Calculated properties

Cu2In2SnSb (P-4m2); DFT-PBEsol; N(E) within ~0.2 eV of E_F 0.331 states/eV per atom
potassium tin tungsten oxide (K2SnWO6) (Fm-3m); DFT-r2SCAN (remark: doubtful); hole effective mass m_h* harmonically averaged over directions 1.424 mₑ
Mn-Au-Zn compound Mn3AuZn2 (Cmmm), -1.6% [001] uniaxial strain; WC; N(E) within ~0.2 eV of E_F 0.840 states/eV per atom; spin polarization around the Fermi energy -61.60 %; largest local spin magnetic moment μ_spin 3.286 μ_B
HfSiO4 (I41md); DFT (LDA); computed electronic band gap 2.99 eV; vs lab value: HfSiO4 (amorphous): band gap 6.0 eV
rhombohedral Al4C3; PET-OMAD-S (machine-learned potential); mean atomic volume 11.5 Å³ per atom; vs lab value: volume 11.42 Å³/atom (diffraction)
MgCaOS (R3m); DFT-PBEsol (remark: doubtful: the cell's symmetry or starting geometry may have kept it from a lower structure); lattice parameter a 3.519 Å; c-axis length 17.32 Å; ρ 3.017 g/cm³; average distance from each atom to its closest neighbor 2.411 Å
orthorhombic perovskite TiBaO3, +1% [010] uniaxial strain; DFT-PBE; mean atomic volume 13.7 Å³ per atom; vs lab value: unstrained TiBaO3 (Amm2): volume 12.85 Å³/atom (diffraction)
NaCsGe2Br6 (Pm); DFT-r2SCAN; E_f -1.23 eV per atom
lutetium gallium aluminum oxide (LuGa2AlO6) (Cm); PBE+D3(BJ) (remark: doubtful); hole effective mass m_h* harmonically averaged over directions 2.818 mₑ
BaCuSF (P4/nmm), on the lattice of BaCuSeF; WC; lowest zone-center optical phonon frequency (negative if imaginary) 35.51 cm-1
lead zirconium titanium oxide (Pb2ZrTiO6) (R3m), (0001)-plane biaxial strain: +1%, cell clamped out of plane; DFT-PBE (remark: doubtful); electron band mass 1.49 mₑ
ScGe2SbTe5 (P3m1), (0001) biaxial strain, ε = -3%; DFT (LDA); mean atomic volume 26.8 Å³ per atom